revPBE run on cubic ScRuGe2 (space group Fm-3m, cubic) finished: D(E) averaged from about 0.2 eV below to about 0.2 eV above EF = 0.592 states/eV per atom, average vF = 4.090 10⁵ m/s
PBE+D3(BJ) run on trigonal WNbS3Se (space group P3m1, trigonal) finished: D(E) averaged from about 0.2 eV below to about 0.2 eV above EF = 0.457 states/eV per atom
BLYP run on HfNiSi2 (space group Pmma), at 3 GPa finished: D(E) averaged from about 0.2 eV below to about 0.2 eV above EF = 0.445 states/eV per atom
PBEsol run on cubic AuAg2In (space group Fm-3m, cubic) finished: D(E) averaged from about 0.2 eV below to about 0.2 eV above EF = 0.282 states/eV per atom, average vF = 12.76 10⁵ m/s
PBE run on hexagonal molybdenum monophosphide (MoP) (space group P-6m2, hexagonal), biaxial ε∥ = +2.4%, (0001) plane finished: D(E) averaged from about 0.2 eV below to about 0.2 eV above EF = 0.479 states/eV per atom, average vF = 5.294 10⁵ m/s, strain-induced change in total energy = 18.20 meV/atom, mean in-plane normal stress in the tension-positive convention = 8.190 GPa
r2SCAN+D3(BJ) run on cubic dimagnesium plumbide (Mg2Pb) (space group Fm-3m, cubic), -2% [110] uniaxial strain finished: D(E) averaged from about 0.2 eV below to about 0.2 eV above EF = 0.040 states/eV per atom, strain-induced change in total energy = 2.699 meV/atom, axial stress under uniaxial loading (tensile positive) = -1.616 GPa
r2SCAN run on orthorhombic LaPt (space group Cmcm, orthorhombic) finished: D(E) averaged from about 0.2 eV below to about 0.2 eV above EF = 0.730 states/eV per atom, average vF = 5.559 10⁵ m/s, melting point = 1625 K
PW91 run on cubic iron monoxide (FeO) (space group Fm-3m, cubic), biaxial ε∥ = +1%, (001) plane finished: D(E) averaged from about 0.2 eV below to about 0.2 eV above EF = 0.687 states/eV per atom, average vF = 2.974 10⁵ m/s, spin polarization near EF = -99.06 %, maximum site-projected spin moment = 3.543 Bohr magnetons, strain-induced change in total energy = 1.560 meV/atom, mean in-plane normal stress in the tension-positive convention = 2.368 GPa; vs lab value: FeO (Fm-3m): ordered moment 4.03 μB (for Fe, for the composition Fe₀.₉₉O, at 8 K, by neutron diffraction, on a powder)